DFT results

At the PET-OMat-S (machine-learned potential) level, ordered Ta0.25Nb0.75As0.25P0.75 (space group Cm) shows a B0 of 183 GPa. According to HISS, L12 trititanium aluminide (space group Pm-3m) has a density of states N(E) averaged over approximately EF ± 0.2 eV of 0.622 states/eV per atom. At the r2SCAN meta-GGA level, ordered Mg0.8Cd0.2O (space group C2/m) shows a theoretical bandgap energy of 3.49 eV. At the DFT-LDA level, ScCN2F (space group Cmcm) shows a mh* (harmonic average over directions) of 0.751 m_e, a Hill shear modulus of 61.89 GPa, a VRH-averaged elastic modulus E of 156.0 GPa, a ν (Hill average) of 0.260 and a polycrystalline P-wave velocity of 7.339 km s⁻¹. At the optB88-vdW level, Ga6P3As2Sb (space group Pmm2) shows a theoretical bandgap energy of 0.49 eV. At the LDA+U+SOC level, EuAg2Zn2 (space group I4/mmm) (constrained to the CaAg2Zn2 lattice) shows a density of states N(E) averaged over approximately EF ± 0.2 eV of 0.494 states/eV per atom, a maximum local spin moment of 6.709 μ_B and a highest atom-resolved orbital moment mL in absolute value of 0.040 μ_B. At the r2SCAN meta-GGA level, GaY2ScN4 (space group Cm) shows a min. optical phonon freq. at Γ (imag. as negative) of 22.13 1/cm, an ε∞ (isotropic average) of 8.235 and a zero-frequency electronic refractive index (directional average) of 2.870. At the r2SCAN meta-GGA level, CsMg4PAs2 (space group P4/mmm) (+2% (100) biaxial strain, out-of-plane dimension fixed) shows a mean nearest-neighbor separation of 2.801 Å, a min. P–1NN distance of 2.759 Å and a largest P–ligand distance in the first coordination shell of 2.784 Å. According to r2SCAN meta-GGA, K2NiF4-type dicalcium silicate has a volume per atom of 10.6 Å³/atom. As measured, Ca2SiO4 (P21/c) has a volume of 12.24 Å³/atom (diffraction). At the DFT (PBEsol) level, ScTaC2 (space group R3m) (remark: doubtful: the cell is unstable against strain in DFT) shows a C11 of 282.7 GPa, a C12 of 127.6 GPa, a C13 of 14.38 GPa, a C33 of 277.7 GPa and a C44 of -163.2 GPa. At the HISS level, TiAlMoNi (space group Cmm2) shows a theoretical bandgap energy of 0.00 eV. According to SevenNet-0 (machine-learned potential), Sr3Ca3SiS8 (space group R-3m) has a min. optical phonon freq. at Γ (imag. as negative) of 68.88 1/cm.